Computed values

SrLuCuS3 (Cmcm); PBEsol; volume: 20.3 A^3/atom [measured: volume 21.15 Å³/atom (298 K, diffraction)]
trigonal Ca2PbF6 (calcium lead fluoride) (P-3m1, No. 164), biaxial ε∥ = +1%, (11-20) plane; PBE; volume: 15.4 A^3/atom
trigonal SnSi3 (tin silicide) (P3m1, No. 156); PBE; volume: 23.9 A^3/atom
VPtS4 (P2/m); PBE+D3(BJ); volume: 17.4 A^3/atom
orthorhombic W3MoSe8 (tungsten molybdenum selenide) (Pmm2, No. 25), at 3 GPa; GFN1-xTB (tight binding); volume: 18.1 A^3/atom
hexagonal GeSb4Te7; rVV10; volume: 33.2 A^3/atom
orthorhombic Pt2Pd2GeSi (Pmmm, No. 47); SevenNet-l3i5 (machine-learned potential); volume: 16.4 A^3/atom
YScIn2N4 (R-3m); PBEsol; volume: 12.6 A^3/atom
cubic BaSrHfRuO6 (F-43m, No. 216); MACE-MPA-0 (machine-learned potential); volume: 13.7 A^3/atom
SnGe (Imm2); PET-MAD-S 1.6 (machine-learned potential); volume: 29.1 A^3/atom
orthorhombic Cd5Se3Te2 (Imm2, No. 44); bond-order (force field); volume: 30.0 A^3/atom
tetragonal NdZn2Si2 (neodymium zinc silicide) (I4/mmm, No. 139), at 4 GPa; SevenNet-l3i5 (machine-learned potential); volume: 17.6 A^3/atom
tetragonal CsFe2SiAs (I4mm, No. 107), biaxial ε∥ = +0.5%, (001) plane; PET-OMat-S (machine-learned potential) (remark: doubtful: it relaxed to a cell whose proportions differ from the given one's by over 8%); volume: 22.6 A^3/atom
tetragonal WSi2, +2% strain applied along the [001] axis; PBEsol; volume: 13.6 A^3/atom [measured: unstrained WSi2 (I4/mmm): volume 13.48 Å³/atom (diffraction)]
rhombohedral InBr3 (indium bromide) (R-3c, No. 167); PET-OMat-S (machine-learned potential); volume: 31.4 A^3/atom [measured: InBr3 (C2/m): volume 30.33 Å³/atom (diffraction)]
La2PbHfO6 (R-3), +3% biaxial strain in the (0001) plane; PBE; volume: 17.3 A^3/atom
tetragonal CaCuSnO4 (calcium copper tin oxide) (I4mm, No. 107), at 1.5 GPa; PBEsol; volume: 11.5 A^3/atom
Ti2SnGeO8 (Cmm2); WC; volume: 10.8 A^3/atom
orthorhombic HgBe4SSe4 (Imm2, No. 44); PBEsol; volume: 18.3 A^3/atom
orthorhombic Ti4CN3 (Cmmm, No. 65), biaxial ε∥ = -0.8%, (010) plane; PBEsol; volume: 9.3 A^3/atom
RuCu3 (Cmmm); PET-OMat-S (machine-learned potential); volume: 12.5 A^3/atom
YAlO3 (R-3c), +2.25% biaxial strain in the (0001) plane; r2SCAN; volume: 10.4 A^3/atom [measured: unstrained YAlO3 (P63/mmc): volume 12.34 Å³/atom (diffraction)]
tetragonal Zn2TeS (P-4m2, No. 115); PBE; volume: 24.6 A^3/atom
tetragonal La3Ti2N3O4 (I-4m2, No. 119), -1% strain applied along the [110] axis; PBE; volume: 13.4 A^3/atom
TiVAl2 (P4/mmm); r2SCAN; volume: 15.0 A^3/atom
YScInN3 (P3m1), -0.8% biaxial strain in the (10-10) plane; PBEsol; volume: 12.5 A^3/atom
RhCo3Ni4Al8 (P4/mmm); LDA; volume: 11.4 A^3/atom
trigonal MoReSTe3 (P3m1, No. 156); PBE+D3(BJ); volume: 21.6 A^3/atom
alpha-WO3 (P4/ncc, No. 130); PET-MAD-S 1.6 (machine-learned potential); volume: 13.6 A^3/atom [measured: volume 13.74 Å³/atom (diffraction)]
rhombohedral In2Ga3N5 (indium gallium nitride) (R3m, No. 160); SevenNet-l3i5 (machine-learned potential); volume: 13.5 A^3/atom
trigonal WSeTe (P-3m1, No. 164), P-3m1 site ordering, fraction of unlike pairs = 10%; PBE+D3(BJ); volume: 21.9 A^3/atom
VAlO3 (R32), +1% biaxial strain in the (0001) plane; PBEsol; volume: 9.3 A^3/atom